Simulation summary

compound; symmetry; system; measured; theory; remark; result
GaAlO₃; R3̄, rhombohedral; under uniaxial strain of +2.4% in the [0001] direction; GaAlO3 (alloy, R-3c): band gap = 6.45 eV (film, XPS energy-loss onset); GW (G₀W₀@PBE); -; calculated smallest direct gap 5.817 eV
ordered Sn₀.₂₅Ge₀.₇₅Se; R3m, rhombohedral; -; -; vdW-DF-cx; -; energy per atom referenced to the Cm atomic arrangement 9.301 meV/atom
GaBP₂; P4̄m2, tetragonal; -; -; PBE; -; calculated band-gap energy 0.3 eV
AlB₂Sb₃; P6̄m2, hexagonal; -; -; PBE+D3(BJ); -; cell volume per atom 22 A^3/atom
AlInGa₄P₄As₂; Cm, monoclinic; biaxial ε_∥ = +2%, (100) plane; -; MACE-MPA-0 (machine-learned potential); -; cell volume per atom 23 A^3/atom
WTe₂; -; free-standing 2D crystal; -; r2SCAN+rVV10; -; valence band maximum below the vacuum level 4.9 eV
Ti3YN; Pm-3m; -; -; PBEsol; -; average DOS within approximately ±0.2 eV of the Fermi level 1.147 states/eV per atom
CrFePt₂Cd₂; R3m, rhombohedral; -; -; PET-OMat-S (machine-learned potential); not the ground state; bulk modulus K 91 GPa
In₄GeO₈; C2/m, monoclinic; -; -; MACE-MPA-0 (machine-learned potential); -; "G_Hill 40.74 GPa; Hill-averaged Young's modulus 103.8 GPa; polycrystalline Poisson's ratio ν (Hill average) 0.274; longitudinal sound velocity v_l (polycrystalline) 4.684 km/s; polycrystalline transverse sound velocity 2.614 km/s; Debye characteristic temperature from elastic data 358.3 K"
YScAlInN₄; Cm, monoclinic; -; -; RPBE; -; directional harmonic mean hole mass ⟨1/m_h*⟩⁻¹ 0.652 m₀
ordered Ge₀.₂₅Si₀.₇₅O₂; Immm, orthorhombic; biaxial ε_∥ = -1.5%, (010) plane; -; PBEsol; without LO-TO splitting; ω_max(Γ) 944 cm⁻¹
Pb₆SSe₂Te₃; C2/m, monoclinic; -; -; PBE; -; enthalpy of formation -0.5 eV per atom
InAlAsSb; R3m; -3.6% biaxial strain in the (0001) plane; -; PBE0; -; calculated band-gap energy 1.2 eV
GeGa₄Te₇; P3̄m1, trigonal; -; -; LDA; doubtful; average DOS within approximately ±0.4 eV of the Fermi level 0.471 states/eV per atom
TaVO₅; Pm, monoclinic; under 5 GPa pressure; TaVO5 (Pnma) at ambient pressure: volume = 16.19 Å³/atom (diffraction); PBE; -; cell volume per atom 12 A^3/atom
KLaZr₂O₆; P4/mmm, tetragonal; -; -; PBEsol; -; electron effective mass m* 0.56 m₀
VO₂; P2₁/c, monoclinic; with the lattice vectors of HfO₂; -; PBE; -; "average DOS within approximately ±0.4 eV of the Fermi level 0.393 states/eV per atom; spin polarisation of the electronic states near the Fermi level 94.08 %; maximum spin magnetic moment on a single atom 1.185 Bohr magnetons"
Pb₄Si₃C; P3m1, trigonal; -; -; r2SCAN; -; average DOS within approximately ±0.2 eV of the Fermi level 0.235 states/eV per atom
Ta₂O₅; Cmmm, orthorhombic; under uniaxial strain of +2% in the [010] direction; -; PBE; -; "E_strain 4.152 meV/atom; uniaxial stress σ (positive in tension) 4.784 GPa"
ordered Zr₁.₅Ti₁.₅Hg; R32, rhombohedral; -; -; vdW-DF-C09; -; average DOS within approximately ±0.2 eV of the Fermi level 0.728 states/eV per atom
Ca₂CuO₂Cl₂; I4/mmm, tetragonal; biaxial ε_∥ = -1.2%, (001) plane; -; PBEsol; -; "average DOS within approximately ±0.2 eV of the Fermi level 0.113 states/eV per atom; E_strain 3.063 meV/atom; mean biaxial stress (tension positive) -2.582 GPa"
Y₂CoTiO₆; P4/mmm, tetragonal; -; -; PBE; -; cell volume per atom 11 A^3/atom
ordered Si₀.₅Sn₀.₅; Fm3̄m, cubic; -; -; MS2; -; "average DOS within approximately ±0.2 eV of the Fermi level 0.527 states/eV per atom; mean carrier speed at the Fermi energy 12.72 10⁵ m/s"
LiScAs₂O₇; C2, monoclinic; under uniaxial strain of -1.2% in the [100] direction; -; PBEsol; doubtful; directional harmonic mean hole mass ⟨1/m_h*⟩⁻¹ 3.972 m₀